DFT results

formula	space group	system	functional	remark	result	experiment
GeSb2Se2Te2	R3m	nanosheet, layer count 1	r2SCAN+rVV10	doubtful	VBM depth below vacuum 5.92 eV	-
Al3GaP2As2	P1	Al_Ga^{×}, 32-atom simulation cell, with respect to the elemental phases	PET-OMAD-S (machine-learned potential)	-	ΔE_f -0.30 eV	-
In4Te2SeS	Pm	nanosheet, N = 2 layers	PBE+D3(BJ)	doubtful	VBM depth below vacuum 4.99 eV	-
cuprite Cu2O (111) surface	-	12.5 Å slab	HSE03	-	CBM depth below vacuum 4.04 eV	Cu2O (cuprite, Pn-3m): electron affinity = 3.2 eV
Bi	-	(11-20) slab, thickness of about 12 Å, with substitution of the outermost Bi by Sb	HSE06 hybrid DFT	doubtful: the step to a band edge, which was taken from another method's bands, may not hold here	vacuum work function 4.68 eV	-
HfSiO4	I-4m2	Al substituting for Si, under +1% of biaxial strain in the (001) plane (on the ordered crystal's own axes), 1 in 4	SCAN	-	total magnetic moment per cell 1 μ_B; maximum atom-resolved spin moment 0.139 μ_B	-
SnSi3C2Ge2	P3m1	Ga substituting for Sn, 1 in 4	r2SCAN meta-GGA	-	DOS within ~0.4 eV of E_F 0.094 states/eV per atom	-
periclase (MgO)	-	(110) facet, 10.5 Å slab	PBE0@PBE	-	VBM depth below vacuum 6.39 eV	MgO (Fm-3m): ionisation energy = 6.7 eV (MIES)
3R-MoSe2	-	nanosheet, N = 3 layers	PBE+D3(BJ)	-	calculated VBM–CBM gap 0.92 eV	MoSe2 (R3m): optical gap = 1.54 eV (nanostructure, 1 layer, photoluminescence)
Al2GaScO6	R3	Va_Ga^{×}, 40-atom host supercell	DFT (PBEsol)	-	average outward breathing displacement of the defect's nearest neighbours 0.182 angstrom; largest displacement magnitude among host-lattice atoms 0.433 angstrom	-
rhombohedral GeTe	-	-	DFT (PBEsol)	-	calculated maximum gap around the Fermi energy 0.393 eV; calculated energy gap between occupied and unoccupied states 0.393 eV	optical gap = 0.8 eV (crystalline, approximate absorption edge, probably Burstein-shifted above the true gap)
PdAg2P2O7	C2/c	N_O (site 2 of 4), 1 in every 14 substituted	DFT (PBE)	doubtful	substitution energy 3.96 eV	-